Simulation summary

With PET-MAD-S 1.6 (machine-learned potential), we obtain for monoclinic GePdPtSi (Pm) a bulk elastic modulus of 149 GPa.

With PBE, we obtain for the (001) tetragonal Nb5Sb4 surface (I4/m) (slab thickness = 5.4 Å) an electron work function of 4.42 eV.

Calculations on the (100) monoclinic Ge2NiRu surface (P21) (slab thickness = 14.3 Å) with PBE yield a surface formation energy of 1.40 J m-2.

With PBE, we obtain for trigonal N3TiZr2 (P-3m1) a DOS near E_F (about ±0.2 eV) of 0.335 states/eV per atom.

With PBE, we obtain for the (11-20) rhombohedral CdPbSeTe surface (R3m) (slab thickness = 6.4 Å) a computed bandgap energy of 1.63 eV.

Calculations on the point defect Se_{N} (next to 2 Nb and 4 Ti) in monoclinic C3N3NbTi5 (Cm) (Se doping level: 16.7%) with r²SCAN yield an a-axis length of 10.35 Å, a b lattice parameter of 3.117 Å, a cell length c of 8.793 Å, a mean dopant–neighbour distance over the 6 closest atoms of 2.448 Å and a volume change per atom of 6.463 %.

Calculations on trigonal ordered Hf0.5Zr0.5SeTe (P3m1) with PBE+D3(BJ) yield a heat of formation of -1.09 eV per atom.

In experiments on bulk BP (F-43m), the band gap is 2.0 eV (300 K). With HSE06, we obtain for the (110) zinc-blende boron monophosphide surface (F-43m) (slab thickness = 11.2 Å) a computed bandgap energy of 1.03 eV.

Calculations on the (110) surface of rock-salt ScS (Fm-3m) (5.5 Å film) with CHGNet 0.3.0 (machine-learned potential) yield a surface formation energy of 0.53 J m-2.

Calculations on the (10-10) δ′-niobium(III) nitride surface (P63/mmc) (slab thickness = 5.1 Å) with PBEsol yield a DOS near E_F (about ±0.2 eV) of 0.772 states/eV per atom.

In the lab, In2Te3 (R-3m) shows a = 4.27, c = 29.65 Å (tetradymite type, high-pressure phase). Calculations on Bi2Te3-type indium sesquitelluride (R-3m) with PBE+D3(BJ) yield an a-axis length of 4.286 Å and a cell length c of 28.27 Å.

Calculations on the point defect Cu_{Ni} (9-fold site) in trigonal AlNiY (P31m) (1/9 substitution) with LDA (remark: doubtful: it includes the strain energy of another functional's geometry) yield a substitution energy of 0.40 eV.

With HSE06@PBE, we obtain for a (110) film of InAs (about 9 Å thick, with N for the outermost As) (remark: doubtful: the gap is so narrow that the bands may be crossed or inverted) a computed minimum direct energy gap of 0.016 eV.

With PBEsol, we obtain for the point defect Ge_{P} in monoclinic InPS4 (C2) (+0.75% (100) epitaxial strain, dopant fraction 1/5) (remark: doubtful: the moment doesn't fit the electron count, so bands are partly filled on this k-mesh) a total magnetization of the cell of 0.501 Bohr magnetons and a maximum site-projected spin moment of 0.044 Bohr magnetons.

With PBEsol, we obtain for the (110) rock-salt lithium chloride surface (Fm-3m) (slab thickness = 8.9 Å) an ionization potential (IP) of 6.60 eV.

With LDA, we obtain for the (11-20) hexagonal ordered NiSe0.5S0.5 surface (P-6m2) (slab thickness = 7.1 Å) (remark: doubtful: it includes the strain energy of another functional's geometry) a surface formation energy of 0.78 J m-2.